Simulation summary

- orthorhombic ordered Hg₀.₂₅Zn₀.₇₅Te (space group Amm2): r2SCAN volume 30.2 A^3/atom
- C15 Cr₂Zr: LDA volume 14.2 A^3/atom; vs experiment: volume 15.65 Å³/atom (diffraction)
- CsMgAuS2 (space group Cmme): AM05 volume 27.2 A^3/atom
- tetragonal GaHf₂As₃ (space group P-4m2): SevenNet-0 (machine-learned potential) volume 18.9 A^3/atom
- TiSiC2 (space group P-4m2), at 6 GPa: r2SCAN volume 11.4 A^3/atom
- hexagonal GaB₂ (space group P6/mmm): r2SCAN-L volume 9.5 A^3/atom
- monoclinic BiSBr (space group P2₁/m), under biaxial strain of +1.6% in the (100) plane: LDA volume 28.5 A^3/atom; vs experiment: unstrained BiSBr (Pnma): volume 26.00 Å³/atom (diffraction)
- tetragonal GaNa₂F₅ (space group P4/mmm): PET-MAD-S 1.6 (machine-learned potential) volume 14.2 A^3/atom
- ZnAl6SnN8 (space group P-42m): r2SCAN volume 11.1 A^3/atom
- orthorhombic Mo (space group Fddd): r2SCAN+SOC volume 15.9 A^3/atom; vs experiment: Mo (Im-3m): volume 15.58 Å³/atom (diffraction)
- orthorhombic InTiSi (space group Cmcm): PET-OMAD-S (machine-learned potential) volume 17.0 A^3/atom
- CsCdZn3As3 (space group Pmm2): r2SCAN volume 24.6 A^3/atom
- Hf2Si (space group I4/mcm): PET-OMat-S (machine-learned potential) volume 18.7 A^3/atom
- rhombohedral CuAuSr₂ (space group R3m): r2SCAN volume 33.5 A^3/atom
- tetragonal GeSi₅ (space group I-4m2), uniaxial strain ε = -0.8% along [001]: Tersoff (force field) volume 20.4 A^3/atom
- monoclinic BiYRb₂S₄ (space group P2/m), at 4 GPa: HSE06 volume 26.0 A^3/atom
- ZnTe (space group P42/mnm): HSE06 volume 30.5 A^3/atom; vs experiment: ZnTe (F-43m): volume 28.22 Å³/atom (diffraction)
- cubic GeTe (space group Fm-3m): r2SCAN volume 26.7 A^3/atom; vs experiment: volume 26.81 Å³/atom (diffraction)
- rhombohedral ordered Ca₂NCl₀.₅I₀.₅ (space group R-3m), under biaxial strain of -2.4% in the (11-20) plane: r2SCAN volume 20.1 A^3/atom
- lonsdaleite (C) (space group P63/mmc): r2SCAN volume 5.7 A^3/atom; vs experiment: volume 5.56 Å³/atom (diffraction)
- rhombohedral ordered Ge₃.₅Si₂.₅C (space group R3m): PBEsol volume 18.5 A^3/atom
- trigonal SrGe₂Te₃ (space group P-3m1): PBEsol volume 29.2 A^3/atom
- rhombohedral Sn₄Au₂Pd (space group R-3m), uniaxial strain ε = +1% along [0001]: optB88-vdW volume 24.9 A^3/atom
- RuRhPt4Al6 (space group I4/mmm): PET-OMat-S (machine-learned potential) volume 14.4 A^3/atom
- orthorhombic PbCs₂ClI₂Br₃ (space group Fmm2): PBEsol volume 37.6 A^3/atom
- triclinic As₃PO₄F₄ (space group P1): HSE06+D3(BJ) volume 16.5 A^3/atom
- rhombohedral InFBrI (space group R3m): BEEF-vdW volume 27.7 A^3/atom
- monoclinic GaNaSe₂S (space group Cm): r2SCAN volume 23.7 A^3/atom
- cubic ZnMn₃C (space group Pm-3m): r2SCAN volume 12.5 A^3/atom
- monoclinic AuNa₄IBrCl (space group P2/m): SevenNet-l3i5 (machine-learned potential) volume 28.3 A^3/atom
- trigonal Al₂InAs₃ (space group P3m1): r2SCAN volume 24.6 A^3/atom
- orthorhombic AgTi (space group Pmma): r2SCAN volume 17.1 A^3/atom; vs experiment: AgTi (P4/mmm): volume 17.17 Å³/atom (diffraction)